{"formula": "scheelite-type BaO4W", "xc": "r2SCAN+U", "volume [Å³/atom]": 16.8}
{"formula": "BeMgSe2", "sg": "Pna21", "xc": "r2SCAN", "volume [Å³/atom]": 21.4}
{"formula": "AlGeO5Y", "sg": "Pbam", "xc": "r2SCAN", "volume [Å³/atom]": 10.6}
{"formula": "Mg2P2Zn", "sg": "P3m1", "xc": "r2SCAN", "volume [Å³/atom]": 18.3}
{"formula": "CaO3Si", "sg": "P21/c", "xc": "r2SCAN", "volume [Å³/atom]": 12.3, "experiment": "CaO3Si (P-1): volume = 12.18 Å³/atom (diffraction)"}
{"formula": "CdMg2Se3", "sg": "Cc", "xc": "r2SCANh", "volume [Å³/atom]": 27.0}
{"formula": "AuCs5K4", "sg": "I4/m", "xc": "r2SCAN", "volume [Å³/atom]": 94.7}
{"formula": "filled skutterudite Fe4NaSb12", "xc": "r2SCAN", "volume [Å³/atom]": 23.1}
{"formula": "HNV2", "sg": "P-3m1", "xc": "r2SCAN", "volume [Å³/atom]": 8.2}
{"formula": "In2Te8Zn5", "sg": "I-4m2", "xc": "r2SCAN+rVV10", "volume [Å³/atom]": 30.6}
{"formula": "CaN3W", "sg": "C2/m", "xc": "r2SCAN", "volume [Å³/atom]": 14.5}
{"formula": "HgTm2", "sg": "I4/mmm", "xc": "r2SCAN+rVV10", "volume [Å³/atom]": 25.9}
{"formula": "CaO3Se", "sg": "R-3", "xc": "r2SCAN", "volume [Å³/atom]": 16.2}
{"formula": "O4Y2", "sg": "C2/m", "xc": "r2SCAN+rVV10", "volume [Å³/atom]": 12.8, "experiment": "O4Y2 (P21/c): volume = 17.16 Å³/atom (diffraction)"}
{"formula": "In2Te", "sg": "P-3m1", "xc": "r2SCAN+rVV10", "volume [Å³/atom]": 30.1}
{"formula": "Al2O4Sr", "sg": "P21/m", "xc": "r2SCAN", "volume [Å³/atom]": 11.1, "experiment": "Al2O4Sr (P21): volume = 13.71 Å³/atom (diffraction)"}
{"formula": "Pr2CuBi4", "sg": "P-4m2", "xc": "r2SCAN+rVV10", "volume [Å³/atom]": 28.9}
{"formula": "Cd3Na13", "sg": "Amm2", "xc": "r2SCAN+rVV10", "volume [Å³/atom]": 31.5}
{"formula": "ordered Mg0.5Zn0.5S", "sg": "P-4m2", "xc": "HSEsol", "volume [Å³/atom]": 20.8}
{"formula": "La2TiO5", "sg": "Pnma", "xc": "HSE06", "volume [Å³/atom]": 15.4, "experiment": "volume = 15.32 Å³/atom (diffraction)"}
{"formula": "GeSi7O16", "sg": "Immm", "xc": "r2SCAN", "volume [Å³/atom]": 8.0}
{"formula": "Ba2LuO6Os", "sg": "Fm-3m", "xc": "r2SCAN", "volume [Å³/atom]": 14.3}
{"formula": "α-As2BaZn2", "xc": "r2SCAN+rVV10", "volume [Å³/atom]": 22.8, "experiment": "volume = 23.19 Å³/atom (diffraction)"}
{"formula": "AgPd2Se3", "sg": "P-3m1", "xc": "r2SCAN", "volume [Å³/atom]": 20.5}
{"formula": "A15 GaNb3", "xc": "r2SCAN", "volume [Å³/atom]": 17.2, "experiment": "volume = 17.21 Å³/atom (diffraction)"}
{"formula": "LaNb7O12", "sg": "P21/c", "xc": "r2SCAN", "volume [Å³/atom]": 12.5}
{"formula": "Al8CaMn4", "sg": "I4/mmm", "xc": "r2SCAN", "volume [Å³/atom]": 15.9}
{"formula": "Mo2Ni3O11Te", "sg": "C2/m", "xc": "r2SCAN+U", "volume [Å³/atom]": 12.1, "experiment": "volume = 12.08 Å³/atom (293 K, diffraction)"}
{"formula": "GeSbTe", "sg": "C2/m", "xc": "rev-vdW-DF2", "volume [Å³/atom]": 30.5}
{"formula": "Cl9K2Ta3", "sg": "C2/m", "xc": "r2SCAN", "volume [Å³/atom]": 26.0, "experiment": "volume = 25.31 Å³/atom (293 K, diffraction)"}
{"formula": "N4Sc2Zr3", "sg": "P-3m1", "xc": "r2SCAN", "volume [Å³/atom]": 13.1}
{"formula": "Ba2OTe", "sg": "P4/nmm", "xc": "r2SCAN+rVV10", "volume [Å³/atom]": 35.9, "experiment": "volume = 31.49 Å³/atom (200 K, diffraction)"}